First-principles data

When Pt (Fm-3m) is measured, the volume is 15.08 Å³/atom (diffraction). Within DFT-PBEsol, Pt [Fm-3m] is found to have a volume of 15 Å³ per atom.
tetragonal Hg1 P1 Sb1 Zn2 [No. 99] was studied in DFT-PBEsol, where its density of states within about 0.2 eV of the Fermi level equals 0.361 states/eV per atom.